Nb2S5 in I4/mmm by MACE-MPA-0 (machine-learned potential) -> lowest zone-centre optic mode frequency (negative when imaginary) -94.27 1/cm
ordered Sn$_{0.25}$Si$_{0.75}$O$_2$ in P2/m, no. 10 by HSE06@PBE -> theoretical direct gap E$_g$,dir 4.647 eV
β-SiC by PBEsol -> structural energy difference relative to the R3m form 1.18 meV per atom
Mn$_5$Pt$_3$Ni$_2$ in P4/mmm, no. 123 by PBEsol -> formation energy per atom -0.1 eV/atom
PdSi in P2$_1$3, no. 198 by PBE -> V/N 15 Å³/atom [lab value: PdSi (Pnma): volume = 14.65 Å³/atom (diffraction)]
rutile GeO$_2$ in P4$_2$/mnm, no. 136, under 12 GPa by r2SCAN -> electron band mass 0.28 m_0
GaAlSb2 in R3m by PW91 (remark: doubtful: the gap is so narrow that the bands may be crossed or inverted) -> theoretical direct gap E$_g$,dir 0.121 eV
ordered MoS$_{0.25}$Se$_{0.25}$Te$_{1.5}$ in P3m1, no. 156, +0.8% isotropic strain within the (0001) plane by LDA -> E$_{strained}$ − E$_{unstrained}$ 1.398 meV per atom, ⟨σ$_∥$⟩ (tension positive) 1.361 GPa
InOCl, sheet, -1.2% biaxial strain in its plane by PBE (remark: without LO-TO splitting) -> highest-frequency Γ mode without LO–TO splitting 614 1/cm
YGa$_6$ in Pm$\bar{3}$m, no. 221 by rSCAN -> D(E) averaged from about 0.2 eV below to about 0.2 eV above E$_F$ 0.611 states/eV per atom
MgZnSe2 in Cm, -1.2% uniaxial strain along [001] by GLLB-SC -> hole effective mass m$_h$* harmonically averaged over directions 0.465 m_0
H2Mg2SiO5 in Imm2 by MACE-MPA-0 (machine-learned potential) -> bulk modulus 69 GPa
WRuIr$_2$O$_8$ in Pmmm, no. 47, -3% isotropic strain within the (001) plane by PBE -> theoretical bandgap energy 0.0 eV
W7Mo in C2/m, -0.8% uniaxial strain along [010] by PBE -> D(E) averaged from about 0.2 eV below to about 0.2 eV above E$_F$ 0.480 states/eV per atom, E$_{strained}$ − E$_{unstrained}$ 1.160 meV per atom, σ$_{uniaxial}$ (tensile > 0) -2.941 GPa
Zn$_2$SO$_4$ in P2/c, no. 13 by PBE+D3(BJ) -> formation energy per atom -1.2 eV/atom
L12 Ni3Fe in Pm-3m by PBEsol -> V/N 11 Å³/atom [lab value: volume = 11.14 Å³/atom (diffraction)]
Co2PI in P-6m2 by PBE -> ρ 7.161 g cm⁻³, mean distance to the closest neighbouring atom 2.419 Å, unit cell dimension a 3.389 Å, lattice parameter c 6.428 Å, mean distance d$_{avg}$ of the 4 nearest atoms from the Co site 2.304 Å
TaO$_2$F in P4$_2$/mmc, no. 131, -2.4% biaxial strain parallel to (100), zero out-of-plane strain by PBE -> theoretical bandgap energy 2.3 eV [lab value: unstrained TaO2F (perovskite-type with empty A site, Pm-3m): band gap = 4.1 eV (powder, diffuse reflectance)]
MgZnO2 in P3m1, P3m1 order with 12% unlike pairs by MACE-MPA-0+D3(BJ) (machine-learned potential) -> V/N 12 Å³/atom
CsPt$_2$S$_3$ in R$\bar{3}$m, no. 166 by HSE06@PBE -> theoretical direct gap E$_g$,dir 2.226 eV
ordered Ta$_{1.5}$Nb$_{1.5}$C$_2$N in Pm, no. 6, +4.5% uniaxial strain parallel to [001] by PBE -> unit cell dimension a 5.286 Å, b lattice parameter 2.944 Å, lattice parameter c 9.441 Å, ρ 10.14 g cm⁻³, mean distance to the closest neighbouring atom 2.131 Å, min. Nb–1NN distance 2.064 Å
ordered GeSe$_{0.5}$Te$_{0.5}$ in Cm, no. 8, +2% biaxial strain parallel to (010), zero out-of-plane strain by PBE0@PBE -> theoretical bandgap energy 1.3 eV
rock-salt AgF in Fm$\bar{3}$m, no. 225 by PBE+D3(BJ) (remark: doubtful) -> D(E) averaged from about 0.2 eV below to about 0.2 eV above E$_F$ 0.169 states/eV per atom
rock-salt TiN by PBE -> bulk modulus 278 GPa [lab value: bulk modulus = 270 GPa (polycrystal, 298 K)]
ordered Si$_{0.5}$Ge$_{0.5}$ in I$\bar{4}$m2, no. 119, -2.4% biaxial strain parallel to (001), zero out-of-plane strain by GFN1-xTB (tight binding) (remark: doubtful: the gap is so narrow that the bands may be crossed or inverted) -> theoretical bandgap energy 0.1 eV [lab value: Si0.5Ge0.5 (alloy, amorphous): optical gap = 1.45 eV (film, hydrogenated a-Si,Ge:H, about 50 at.% Ge, glow discharge, Tauc plot)]
CrAl$_2$B$_2$ in Imm2, no. 44 by PBE+rVV10L (remark: doubtful: it includes the strain energy of another functional's geometry) -> formation energy per atom 0.1 eV/atom
Pd$_6$GeSi$_2$ in P$\bar{6}$2m, no. 189, +1% uniaxial strain parallel to [11$\bar{2}$0] by r2SCAN -> average lateral strain -0.451 %
VCo$_2$NiSi$_8$ in P4/mmm, no. 123, under 4 GPa by PBEsol -> V/N 13 Å³/atom
Ge2SnSe2Te in Imm2 by PBE (remark: doubtful: it includes the strain energy of another functional's geometry) -> formation energy per atom -0.2 eV/atom
GeTe, sheet by PBE -> E$_{vac}$ − E$_{VBM}$ 4.2 eV
Cd$_3$In$_2$O$_6$ in R3m, no. 160 by PBE -> V/N 16 Å³/atom
zinc-blende ZnTe by MS2 -> V/N 28 Å³/atom [lab value: volume = 28.22 Å³/atom (diffraction)]